Simulation summary

Q: What does MACE-MPA-0 (machine-learned potential) give for Al incorporated on the Zn sublattice (AlZn) (site 2 of 2) in trigonal ordered Cd0.25Hg0.25Zn0.5S (P3m1, no. 156) (1 in every 8 substituted)?
A: The substitution energy is -0.40 eV.

Task: estimate the vdW-DF2 result for the (0001) surface plane of C40 tantalum disilicide (8.7 Å thick film).
Answer: density of states within about 0.2 eV of the Fermi level 0.776 states/eV per atom

Q: What does MACE-MPA-0+D3(BJ) (machine-learned potential) give for the (010) surface plane of orthorhombic lithium indium selenide (Pna21, no. 33) (4.3 Å thick film)?
A: The surface energy is 0.53 J/m2.

Task: estimate the PBE result for the (010) surface plane of orthorhombic hafnium orthosilicate (Cmmm, no. 65) (9.8 Å thick film).
Answer: electron affinity 5.67 eV

Task: estimate the SevenNet-l3i5 (machine-learned potential) result for F incorporated on the O sublattice (FO) in cubic SrPd3O4 (Pm-3n, no. 223) (1 in every 16 substituted).
Answer: substitution energy -0.73 eV

Task: estimate the PBE+SOC result for tetragonal ordered CsBr0.5I0.5 (P4/mmm, no. 123).
Answer: calculated smallest direct gap 3.473 eV

Task: estimate the PBEsol result for cubic MnNiAlSi (F-43m, no. 216).
Answer: density of states within about 0.4 eV of the Fermi level 0.566 states/eV per atom, spin polarisation near the Fermi level 15.31 % and largest spin moment on one atom 0.287 μB

Q: What does RPBE give for the (110) surface plane of zincblende cadmium telluride (4.7 Å thick film)?
A: The ionization energy is 5.32 eV.
Measurements on the (110) surface of CdTe (F-43m) find an ionisation energy of 5.8 eV ((110) face).

Task: estimate the PBEsol result for the (11-20) surface of In2NSb (R3m) (3.9 Å film).
Answer: ionization energy 4.98 eV

Q: What does r²SCAN give for the (010) surface plane of cryolite-type Na3ScCl6 (3.6 Å thick film)?
A: The electron affinity is 4.31 eV.

Task: estimate the PBE result for the (110) surface of Na4H3F (P4/mmm) (7.2 Å film).
Answer: ionization energy 4.30 eV

Task: estimate the PBE result for orthorhombic titanium monosilicide (Cmmm, no. 65).
Answer: volume 14.6 Å³/atom

Q: What does PBE+D3(BJ) give for Se substituting for Te in Cd3HgTe4 (P-43m) (1 in 16) (remark: doubtful: it includes the strain energy of another functional's geometry)?
A: The substitution energy is -0.29 eV.

Task: estimate the PBEsol result for the (10-10) surface plane of hcp ruthenium metal (P63/mmc, no. 194) (7.0 Å thick film).
Answer: density of states within about 0.2 eV of the Fermi level 1.406 states/eV per atom

Q: What does r²SCAN give for the (0001) surface of β-Si3N4 (P63/m) (4.4 Å film)?
A: The electron affinity is 4.46 eV.
When Si3N4 (amorphous) is measured, the electron affinity is 2.1 eV.

Q: What does LDA give for the (111) surface plane of antifluorite lithium selenide (13.7 Å thick film)?
A: The electron affinity is 1.66 eV.